First-principles data

Compound & Symmetry & lab value & Functional & Result \\
\hline
bismuth metasilicate & Pnma & Bi2SiO5 (monoclinic ferroelectric, Cc): bulk modulus = 69 GPa (300 K, high-pressure synchrotron powder XRD) & r2SCAN meta-GGA & linear pressure coefficient of E_g -67.5 meV/GPa; theoretical V(dE_g/dV) 2.59 eV; theoretical dE_g^dir/d ln V 4.61 eV; bulk modulus B 38.3 GPa \\
Ba2 Cl1 Cu2 O8 Pb2 Ta1 & P4/mmm & - & r2SCAN shifted to the HSE06 gap & theoretical blueshift of the absorption onset from the bandgap 0.07 eV; direct-transition absorption onset at α = 10 × 10⁴ cm⁻¹ 3.01 eV; α_dir(589 nm) 0.00 per μm; limiting efficiency of a 0.5-micrometre-thick solar cell based on the direct absorption spectrum 10.2 % \\
Mn1 O6 Sn1 Y2 & R3 & - & r2SCAN + spin-orbit coupling & MAE/V 0.016 MJ/m³; magnetic anisotropy energy (MAE) 0.013 meV per magnetic atom \\
B2 O10 Pb4 S1 & P2₁/c & - & r2SCAN meta-GGA & energy spacing of the two uppermost valence bands 0.00 eV \\